Calculated properties

Crystal & Symmetry & Functional & Average volume per atom [Å3/atom] & measured \\
\hline
LaAuSeTe & R-3m & r2SCAN+SOC & 30 & - \\
Ag₂HgSiSeTe₃ & Cm, no. 8 & LDA & 29 & - \\
KGaSi & P6̄m2, no. 187 & GGA-PBEsol & 27 & - \\
K₂PdBr₄ & I4/mmm, no. 139 & r²SCAN & 34 & K2PdBr4 (P4/mmm): volume = 33.79 Å³/atom (diffraction) \\